Calculated properties

When Ge4Se5S in C2/m is calculated with DFT-LDA, the theoretical E_gap is 0.00 eV.
When Sr2PdLiAs2 in P-6m2, #187 (uniaxial strain ∥ [010]: +0.5%) is calculated with DFT (PBEsol), the theoretical E_gap is 0.00 eV.
We ran r2SCAN meta-GGA on Zn2Pb2SSe3 in P3m1, #156 and found that its theoretical E_gap is 1.07 eV.
When Ni3CuAl3 in R3m, #160 is calculated with OFR2, the theoretical E_gap is 0.00 eV.
We ran HSE06+D3(BJ) on C2N2Te3 in Pnma, #62 (+2.4% equibiaxial strain in (100)) and found that its theoretical E_gap is 2.37 eV.
When strontium orthovanadate (Sr3V2O8) in C2, #5 is calculated with r²SCANh, the theoretical E_gap is 4.95 eV. In the lab, Sr3V2O8 (R-3m) shows a band gap of 3.45 eV (powder, 295 K, UV-visible diffuse reflectance).
We ran DFT (PBEsol) on ZrNbSi2Bi2 in P4mm, #99 and found that its theoretical E_gap is 0.00 eV.
When Zr2CrWTa4C8 in P-1 is calculated with OFR2, the theoretical E_gap is 0.00 eV.
When Ba2GeO2S2 in P21/m, #11 is calculated with HSE06 hybrid DFT, the theoretical E_gap is 4.02 eV.
We ran GFN1-xTB (tight binding) on SiGe7 in P-4m2, #115 (uniaxial strain ∥ [001]: -1.5%) (remark: doubtful: the gap is so narrow that the bands may be crossed or inverted) and found that its theoretical E_gap is 0.07 eV.
We ran AM05 on CsCdCoH6 in P312, #149 (under 9 GPa pressure) and found that its theoretical E_gap is 1.83 eV.
We ran DD-r²SCANH on beta-KrF2 in P42/mnm (at 2 GPa) and found that its theoretical E_gap is 7.54 eV.
We ran r²SCANh on Ba2CuAg3O4 in C2/m, #12 and found that its theoretical E_gap is 2.78 eV.
We ran r2SCAN meta-GGA on LiInGeSe4 in I-4 and found that its theoretical E_gap is 2.02 eV.
When ZrAs2O6F2 in P-3m1 (-2.4% uniaxial strain along [0001]) is calculated with evGW0@r²SCAN, the theoretical E_gap is 7.25 eV.
When LuScNi2Ga4 in Amm2, #38 is calculated with HSE06 hybrid DFT, the theoretical E_gap is 0.00 eV.
We ran HSE03 on C26H12Br4GaS14 in P21/m (+1.6% biaxial strain in the (001) plane) and found that its theoretical E_gap is 0.00 eV.
We ran HSE06 hybrid DFT on TiV5C4 in P4/m, #83 and found that its theoretical E_gap is 0.00 eV.
When BiAs7S12 in Pm, #6 ((010) in-plane biaxial strain of +1.6%, no out-of-plane cell relaxation) is calculated with HSE06+D3(BJ), the theoretical E_gap is 1.59 eV.
We ran HSE06 hybrid DFT on Sn4SO7 in R3, #146 (under +4.5% shear between [0001] and [1-100]) and found that its theoretical E_gap is 1.46 eV.
We ran r²SCAN+rVV10 on TaSn4S8Se2 in P3m1, #156 and found that its theoretical E_gap is 0.00 eV.
When Cs3MoO3H3 in R3, #146 is calculated with r2SCAN meta-GGA, the theoretical E_gap is 3.28 eV.
When wurtzite GaSb in P63mc (on the lattice of AlSb) is calculated with HSE06 hybrid DFT, the theoretical E_gap is 0.37 eV. Measurements on GaSb (P63mc) find a band gap of 0.84 eV (nanostructure, monochromated valence EELS onset).
When Si2SO3 in Cc, #9 (P1-ordered, unlike-pair fraction 54%) is calculated with evGW@r²SCAN, the theoretical E_gap is 8.14 eV.